DFT results

DFT (r2SCAN) predicts that Ir2 La5 Pt2 [#64] has a mean atomic volume of 26.0 Å³/atom.

r2SCAN+rVV10 predicts that Rb3 Sc3 Se8 Ti1 [#166] has a mean atomic volume of 27.9 Å³/atom.

r2SCAN+U gives Ga1 Mg1 Mo1 O4 [#74] a mean atomic volume of 11.0 Å³/atom.

DFT (r2SCAN) gives Ca2 O6 Rb2 U1 [#12] a mean atomic volume of 18.4 Å³/atom.

DFT (r2SCAN) gives BaCO3 (barium carbonate) [#15] a mean atomic volume of 15.9 Å³/atom. In the lab, BaCO3 (Pnma) shows a volume of 15.19 Å³/atom (diffraction).

DFT (r2SCAN) predicts that Pd1 Si2 Sr1 Zn1 [#119] has a mean atomic volume of 18.5 Å³/atom.

DFT (r2SCAN) predicts that Cu1 Ru1 Y1 [#74] has a mean atomic volume of 17.0 Å³/atom.

r2SCAN+rVV10 predicts that Bi1 Br6 Cd1 Tl1 [#163] has a mean atomic volume of 35.3 Å³/atom.